Computed values

PBE+D4 run on WZ indium(III) phosphide, (11-20) slab, t_film = 6.3 Å finished: calculated band gap = 1.30 eV; vs observed: InP (P63mc): band gap 1.42 eV (nanostructure, 300 K, photoluminescence)
DFT-LDA run on ordered Sc0.5Ga0.5N in R-3m, (11-20) slab, t_film = 9.3 Å finished: calculated band gap = 1.13 eV
HSE06@PBE run on α-cristobalite silicon dioxide, (001) slab, t_film = 7.1 Å finished: calculated band gap = 5.35 eV; vs observed: bulk SiO2 (quartz, P3121): band gap 9.0 eV (approximate)
HSE run on wurtzite AlP in P63mc finished: calculated band gap = 2.71 eV; vs observed: AlP (F-43m): band gap 2.45 eV (300 K, indirect)
HSE06@PBE run on InGaS3 in R32, (10-10) surface, 7.4 Å film finished: calculated band gap = 2.41 eV; vs observed: bulk InGaS3 (P61): band gap 2.73 eV (imaging spectroscopic ellipsometry)
HSE run on SnSSe in I41md finished: calculated band gap = 1.30 eV; vs observed: SnSSe (alloy, P-3m1): band gap 1.59 eV (nanostructure, diffuse reflectance)
optB88-vdW run on delafossite AgCrO2 in R-3m, (10-10) surface, 4.4 Å film (remark: not the ground state) finished: calculated band gap = 0.00 eV; vs observed: bulk AgCrO2 (R-3m): band gap 1.68 eV
PBE0@PBE run on B1 barium sulphide, (110) slab, t_film = 6.8 Å finished: calculated band gap = 2.90 eV; vs observed: bulk BaS (Fm-3m): band gap 3.78 eV